Computed values

crystal; symmetry; case; functional; volume [Å³ per atom]; expt.
Ga₄Pt₃Cs; No. 123; -; r²SCAN+rVV10; 22.2; -
NbNF; No. 123; -; r2SCAN; 12.1; -
Ti2Cu2GeSi; Pmn21; -; r2SCAN; 14.0; -
ordered CaTe₀.₅Se₀.₅; No. 166; -; r²SCAN+rVV10; 28.8; -
BaSrLaAlS5; Ima2; -; HSE06; 24.5; -
Al7As5S3; Pmc21; -; r²SCAN+rVV10; 22.8; -
Al₇PtF₂₄; No. 2; -; r²SCAN0; 11.5; -
Pb₃Ni; No. 62; -; r2SCAN; 24.4; -
Bi₃Fe₅O₁₂ (bismuth iron garnet); No. 230; -; r²SCAN+U; 12.6; -
Ba3SrCu2Sc2O6Te2; P4mm; -; r²SCAN+rVV10; 18.3; -
Cd₃V₁₄C₇; No. 164; -; PBEsol; 11.7; -
WLuO₅; No. 15; -; r²SCAN+U; 18.0; -
Ca₃CoSe₄O₁₂; No. 88; -; r²SCAN+U; 16.2; -
ZnInAsTe; Cc; no spin; r²SCAN+rVV10; 28.1; -
Fe₃Si (triiron silicide); No. 223; -; r2SCAN; 11.6; Fe3Si (Fm-3m): volume 11.34 Å³/atom (diffraction)
Zr3NbMoMnGe3; Immm; -; r2SCAN; 17.9; -